Calculated properties

PET-OMat-S (machine-learned potential) run on orthorhombic Al2CoGaGeSc3Sn (space group #46) finished: volume = 18.2 Å³ per atom
SevenNet-l3i5 (machine-learned potential) run on Ca3NiN2O (space group P4/mmm) (remark: not the ground state) finished: volume = 15.2 Å³ per atom
SevenNet-0+D3(BJ) (machine-learned potential) run on Sr2NbN3 (space group C2/c), +2% biaxial strain in the (001) plane finished: volume = 17.9 Å³ per atom
r²SCAN run on Ba3V2O8 (space group R-3m), -1% uniaxial strain along [1-100] finished: volume = 15.8 Å³ per atom; vs lab value: unstrained Ba3V2O8 (R-3m): volume = 15.79 Å³/atom (diffraction)